FeLuSr<sub>2</sub>O<sub>6</sub> (space group #225) was studied in hybrid DFT (HSE06), where its bulk modulus equals 154 GPa.
Within hybrid DFT (HSE06), Zn<sub>6</sub>AgSc (space group #123) (remark: doubtful: it includes the strain energy of another functional's geometry) is found to have a ΔH<sub>f</sub> of -0.15 eV atom⁻¹.
Within DFT (PBEsol), AgSrAs (space group #187) (remark: without LO-TO splitting) is found to have a highest-frequency Γ mode without LO–TO splitting of 188 cm-1.
Within WC, InZnAsSe (space group #160) (biaxially strained by +1.5% in the (0001) plane) (remark: doubtful: the gap is so narrow that the bands may be crossed or inverted) is found to have a theoretical band gap of 0.06 eV.
calcium molybdate (space group #88) (16 GPa) was studied in DSH, where its theoretical lowest direct bandgap equals 5.880 eV. Experimentally, CaMoO4 (I41/a) at ambient pressure has a band gap of 4.76 eV (single crystal, optical absorption edge).
PtRhScCd (space group #216) was studied in hybrid DFT (HSE06), where its ΔH<sub>f</sub> equals -0.93 eV atom⁻¹.
octasulfur monoxide (space group #29) (2 GPa) was studied in r2SCAN+D3(BJ), where its directionally averaged hole effective mass (harmonic mean) equals 1.520 m_e.
Within hybrid DFT (HSE06), Al<sub>3</sub>Ga<sub>4</sub>P<sub>6</sub>As (space group #160) (biaxially strained by -0.5% in the (10-10) plane) is found to have a theoretical lowest direct bandgap of 2.479 eV.
PdPtHf<sub>4</sub> (space group #123) (biaxially strained by +1.5% in the (001) plane) was studied in WC, where its density of electronic states g(E) within roughly 0.2 eV on either side of the Fermi level equals 0.534 states/eV per atom.
Bi<sub>2</sub>Al<sub>2</sub>Se<sub>5</sub> (space group #164) was studied in r2SCAN+rVV10, where its density of electronic states g(E) within roughly 0.2 eV on either side of the Fermi level equals 0.284 states/eV per atom.
C7H4BrNS (space group P21) was studied in optB88-vdW, where its theoretical band gap equals 2.61 eV.
Within EAM (force field), Co<sub>5</sub>Pd<sub>4</sub>Fe<sub>4</sub> (space group #87) is found to have a lowest zone-center optical phonon frequency (negative if imaginary) of 85.14 cm-1.